First-principles data

| crystal | space group | case | theory | volume [Å³ per atom] | experimental value |
|---|---|---|---|---|---|
| orthorhombic Li2NbO6Ta | Amm2 | - | PBEsol | 13.9 | - |
| orthorhombic MoP3SnTa3 | Amm2 | - | PET-OMAD-S (machine-learned potential) | 16.5 | - |
| PtNi | R-3m | -1% biaxial strain in the (11-20) plane | r²SCAN | 13.2 | - |
| cubic CuHfInPt | F-43m | - | mBEEF | 16.6 | - |
| Sr2NbSnO6 | I4/m | - | HSE06 | 13.7 | - |
| Ca3AuN | Pm-3m | - | MACE-MPA-0 (machine-learned potential) | 22.5 | volume 22.42 Å³/atom (diffraction) |
| InAl3Sb4 | P3m1 | - | PET-OMat-S (machine-learned potential) | 31.8 | - |
| antiperovskite Sc3InN | Pm-3m | - | PBEsol | 17.2 | volume 17.60 Å³/atom (diffraction) |
| tetragonal Nb3Se2Ta | P4mm | +3% (001) biaxial strain | r2SCAN+D3(BJ) | 19.4 | - |
| tetragonal N4Sc2ZnZr | I-4 | - | HSE06 | 14.1 | - |
| In6P2AsSb3 | P3m1 | - | PET-OMat-S (machine-learned potential) | 31.9 | - |
| NaBiHf2O6 | Imm2 | -1% uniaxial strain along [001] | r²SCAN | 13.1 | - |